Computed values

Compound  Space group  Case  Functional  Remark  Mean atomic volume [Å^3/atom]  experiment
Cs6TeSO8F2  F-43m  +3% biaxial strain in the (111) plane  DFT-HSE06  -  26  -
BaSr<sub>3</sub>Pd  No. 107  -  HSE03  -  49  -
NaLiV<sub>2</sub>Se<sub>3</sub>S  No. 12  -  DFT-PBEsol  -  17  -
Y<sub>2</sub>Pt<sub>3</sub>Pd<sub>3</sub>  No. 47  (001) biaxial strain, ε = +3%  DFT-PBEsol  -  17  -
Zn<sub>2</sub>Cd<sub>2</sub>SSe<sub>3</sub>  No. 113  -  SevenNet-0+D3(BJ) (machine-learned potential)  -  25  -
Ti<sub>2</sub>ZnN  No. 166  +2.4% [1-100] uniaxial strain  PET-MAD-S 1.6 (machine-learned potential)  -  13  -
AgCd<sub>6</sub>Sn  No. 123  -  DFT-PBEsol  -  21  -
21H-SiC  -  (0001) biaxial strain, ε = -3%  r2SCAN+D3(BJ)  -  10  unstrained SiC (24-layer polytype, R3m): volume 10.37 Å³/atom (diffraction)
ludlockite PbFe<sub>4</sub>As<sub>10</sub>O<sub>22</sub>  -  (001) biaxial strain, ε = -1%  rVV10  not the ground state  15  unstrained PbFe4As10O22 (P-1): volume 15.02 Å³/atom (diffraction)
Cs<sub>3</sub>KAg<sub>2</sub>Sb<sub>2</sub>  No. 6  -  DFT-PBEsol  -  39  -
Pd<sub>7</sub>Al<sub>3</sub>  No. 12  (010) biaxial strain, ε = -1.6%  DFT-PBEsol  -  14  -
Nb3Ir  Pm-3n  -  DFT-r2SCAN  -  17  volume 16.89 Å³/atom (diffraction)
gamma-GaSe  R3m  -  PET-OMat-S+D3(BJ) (machine-learned potential)  -  24  GaSe (P63/mmc): volume 24.24 Å³/atom (diffraction)
In4PbGe3Te4  Pm  -  rVV10  -  34  -
reidite (ZrSiO<sub>4</sub>)  No. 88  (110) biaxial strain, ε = +1.5%  DFT-PBEsol  -  10  unstrained ZrSiO4 (I41/a): volume 9.81 Å³/atom (diffraction)
PtS  P42/m  -2% biaxial strain in the (100) plane  DFT-PBEsol  -  17  unstrained PtS (P42/mmc): volume 18.36 Å³/atom (diffraction)